DFT results

Compound & Symmetry & Case & Method & Remark & K$_{0}$ [GPa] & experiment \\
\hline
CaB$_{6}$ & No. 221 & - & r2SCAN meta-GGA & - & 154 & bulk modulus = 170 GPa (powder, synchrotron XRD in a diamond anvil cell at room temperature) \\
Fe & No. 225 & - & DFT (PBEsol) & doubtful & 298 & Fe (Im-3m): bulk modulus = 170 GPa (isothermal) \\
Pt & - & - & optB86b-vdW & - & 268 & bulk modulus = 277 GPa (equation of state from compression to 100 GPa) \\
CdPbBr$_{4}$ & No. 10 & - & rev-vdW-DF2 & - & 17 & - \\
Zn$_{5}$CdSe$_{6}$ & No. 156 & - & PET-OMAD-S (machine-learned potential) & - & 59 & - \\
vacancy-ordered double perovskite WCs$_{2}$Cl$_{6}$ & - & - & SevenNet-l3i5 (machine-learned potential) & - & 10 & - \\
ordered In$_{0.5}$Ga$_{0.5}$Sb & No. 8 & - & MACE-MPA-0 (machine-learned potential) & - & 44 & - \\
WO$_{3}$ & No. 129 & - & DFT (PBEsol) & - & 188 & WO3 (P21/c): bulk modulus = 27 GPa \\
TiScN$_{2}$ & No. 59 & - & PET-MAD-S 1.6 (machine-learned potential) & - & 238 & - \\
ordered Ga$_{0.5}$Al$_{0.5}$P$_{0.75}$Sb$_{0.25}$ & No. 6 & - & GFN1-xTB (tight binding) & - & 69 & - \\
SbNbSe4 & P-6m2 & - & rVV10 & - & 38 & - \\
CdCl$_{2}$ & No. 58 & lattice fixed to that of CaCl$_{2}$ & DFT (PBEsol) & - & 20 & - \\